## Hf₂Ta₃WC₆ (space group C2), uniaxial strain ∥ [100]: +1%
SevenNet-l3i5 (machine-learned potential) results
atomic volume: 11.6 A^3/atom

## wurtzite GaN, (0001) in-plane biaxial strain of +2%
GFN1-xTB (tight binding) results
strain energy: 6.682 meV atom⁻¹
avg. in-plane stress (+ = tension): 3.985 GPa

## Sn₂NBr, sheet, uniaxially strained in-plane by +0.8%, normal to a shortest lattice vector
PBE results
remark: doubtful
electron band mass: 0.28 mₑ

## β-cristobalite SiO₂ (space group I4̄2d)
r²SCAN results
atomic volume: 14.9 A^3/atom
measured: SiO2 (P3221): volume = 12.56 Å³/atom (298 K, diffraction)

## PbZn₂PSb (space group P4mm)
PET-OMAD-S (machine-learned potential) results
remark: without LO-TO splitting
highest-frequency Γ mode without LO–TO splitting: 223 cm-1

## Ba₃HfTi₂O₉ (space group Amm2), [001] axis strained by +2.4%, remaining dimensions unchanged
r²SCAN results
electron band mass: 0.96 mₑ

## HfCoNiSi₂ (space group Cmme)
r²SCAN results
a: 5.242 angstrom
lattice parameter b: 9.627 angstrom
unit cell dimension c: 5.216 angstrom
density ρ: 8.890 g/cm³
nearest-neighbor distance averaged over all atoms: 2.350 angstrom

## 3R-LiTiS₂
PBEsol results
c13: 37.47 GPa
c33: 111.7 GPa
c44: 42.02 GPa
Voigt-Reuss-Hill Poisson ratio ν_VRH: 0.224
longitudinal wave velocity of the polycrystalline aggregate: 6.495 km/s
shear sound speed (polycrystalline): 3.872 km/s